Our DFT code (PBEsol) run on Si: the Si(001) surface with 1 As, 2 B and 1 H added, structure 4c81d7 finished: energy relative to the initial configuration = -0.01 eV
r²SCAN run on orthorhombic terbium rhodium germanide Tb2Rh3Ge5 [Ibam] finished: volumetric mass density = 9.27 g/cc, energy relative to the most stable decomposition products = -6 meV atom⁻¹, total DOS at the Fermi energy = 0.46 per eV per atom
r2SCAN+rVV10 run on In2Te5(I) [Cc] finished: computed minimum direct band gap = 1.24 eV
VASP (HSE06 on PBE+U geometries) run on Na–O in 25 nm of Al9Ga15In12N36 finished: defect energy level relative to the valence band maximum = 0.9547 eV, activation energy for electron capture = 0.466 eV, common logarithm of the Shockley–Read–Hall recombination lifetime = -4.23 s
GW (G0W0 from r2SCAN) run on tetragonal Sr3BN3 [P4/mmm], start: r²SCAN finished: computed band gap = 1.59 eV
r²SCAN run on orthorhombic lanthanum ruthenium phosphide LaRu2P [Cmcm] finished: volumetric mass density = 8.47 g/cc, cohesive energy (E_coh) = 5.80 eV/atom, total DOS at the Fermi energy = 0.446 per eV per atom
r²SCAN run on rhombohedral BaHf(BO3)2 [R-3c] finished: computed band gap = 5.40 eV
VASP (PBEsol with hybrid band edges) run on GaAs grown at 550 °C with anion share 0.42, incorporating 40% AlAs and 10^15.5 magnesium atoms per cm³ finished: common logarithm of the number of holes per cubic centimeter = 15.50, acceptor ionisation energy = 0.0353 eV, supersaturation (μ − μ_sat) = -0.520 eV
GGA-PBE run on Si–Si dimer with NC on the left atom and H on the right finished: strain and steric energy penalty = 0.10 eV per dimer
r²SCAN run on trigonal Zr3O2N2F2 [P-3m1] finished: formation energy from the elements = -3.04 eV/atom
r²SCAN run on anti-K2NiF4-type K4OBr2 finished: atomic volume = 31.4 Å³ per atom [measured: volume 31.25 Å³/atom (diffraction)]
r²SCAN run on tetragonal erbium beryllium silicide ErBe2Si2 [I4/mmm] finished: formation energy from the elements = -0.32 eV/atom